Compound, Symmetry, Case, Functional, Remark, Result
Co3Ge2As, Pnma, -, r2SCAN meta-GGA, -, largest atomic magnetic moment 0.84 μB; magnetization 0.06 T; absolute spin polarisation at the Fermi level 7 %
CoKO2, No. 129, -, r2SCAN+U, -, modulus of rigidity (G) 20 GPa; E-modulus 56 GPa
Zn9Ni4Ca, No. 140, -, r2SCAN meta-GGA, -, ΔHf -0.22 eV/atom
HfRuTe, F-43m, -, r2SCAN+rVV10, -, V/N 20.3 Å³/atom
Dy2Ca3O6(131) surface, No. 12, -, r2SCAN meta-GGA, -, surface energy per unit area 0.82 J m⁻²
Sn4RhCo3, No. 189, -, r2SCAN meta-GGA, -, theoretical bandgap energy 0.00 eV
Hg2Li, No. 191, -, r2SCAN meta-GGA, -, modulus of rigidity (G) 9 GPa; E-modulus 24 GPa
PaCu2CsS4, No. 12, elements: metals, HSE06 hybrid DFT, another defect is cheaper, lowest antisite pair formation energy 2.96 eV
orthorhombic calcium metastannate, -, -, "a hybrid's calculation of manganese's light (HSE06 ΔSCF on r2SCAN+U's structure, scaled to measurement)", -, Mn²⁺ emission energy 2.04 eV
KGe4Nb16Te16, No. 83, -, r2SCAN+rVV10, -, surface energy weighted by Wulff facet area fractions 0.19 J m⁻²; Wulff area fraction of the main facet family 64 %; Wulff shape flatness 1; elongation of the equilibrium morphology 7.53; formation energy of a 5 nm nanoparticle -0.547 eV/atom
RaTe, Cmcm, -, HSE06+D3, -, V/N 40.9 Å³/atom
Th3As4, No. 166, -, r2SCAN+rVV10, -, modulus of rigidity (G) 24 GPa; E-modulus 64 GPa
MoVZn2RbO8, No. 14, -, r2SCAN+U, -, magnetization M 0.00 μ_B/atom
MgBi4O9, No. 13, -, r2SCAN meta-GGA, -, position of the hole polaron level relative to the valence band edge 0.75 eV; EST (hole) 0.26 eV
Cr3SrO4, No. 223, -, r2SCAN meta-GGA, -, magnetization M 1.50 μ_B/atom
Mo8GdCa7Sr8Ba8O47N, No. 1, -, r2SCAN meta-GGA, -, theoretical bandgap energy 2.10 eV
Al5BeIr8K2Ge2, No. 139, -, r2SCAN meta-GGA, -, V/N 17.3 Å³/atom
ZnCd3Te4, No. 121, -, HSE06+D3, -, magnetization M 0.00 μ_B/atom
La5Ge3(11-22) surface, No. 193, -, r2SCAN+rVV10, -, vacuum work function 3.03 eV
epsilon-Fe2N-type tungsten hemicarbide(11-21) surface, -, -, the study of adsorption in HSE06+D4 (starting from r2SCAN's structures), -, adsorption energy of hydrogen from HSE06 with the D4 dispersion correction -1.20 eV
AgYBr4, No. 65, -, HSEsol, -, V/N 31.2 Å³/atom
AlMgTe2I, No. 122, -, r2SCAN+rVV10, -, magnetization M 0.00 μ_B/atom
Ti5NbC4, C2/m, (001) surface, r2SCAN meta-GGA, -, surface energy per unit area 2.26 J m⁻²
TiZrC2, No. 166, -, DFT-LDA, -, ΔHf -0.87 eV/atom